Calculated properties

We ran r2SCAN+rVV10 on NaTaSe2 (P63/mmc, hexagonal) and found that its V/N is 19.9 A^3/atom.

We ran PBEsol on W2CuAl5 (P4/mmm, tetragonal) and found that its V/N is 14.4 A^3/atom.

We ran r2SCANh on Mg16Ta7VN24 (Pm, monoclinic) (NSP calculation) and found that its V/N is 13.0 A^3/atom.

When gamma-Sr2GeSe4 is calculated with r2SCAN+rVV10, the V/N is 28.7 A^3/atom. In the lab, it shows a volume of 28.70 Å³/atom (diffraction).

When Gd3GaO6 (Cmc21, orthorhombic) is calculated with r2SCAN+rVV10, the V/N is 13.7 A^3/atom. Experiment gives it a volume of 13.89 Å³/atom (diffraction).

When USb2O6 (C2/m, monoclinic) is calculated with r2SCAN+D4, the V/N is 14.9 A^3/atom. Experimentally, USb2O6 (C2/m) has a volume of 14.96 Å³/atom (diffraction).

When MgSiSbP (I212121, orthorhombic) is calculated with r2SCANh, the V/N is 24.9 A^3/atom.

When KMgBi (P4/nmm, tetragonal) is calculated with r2SCAN+rVV10, the V/N is 33.0 A^3/atom.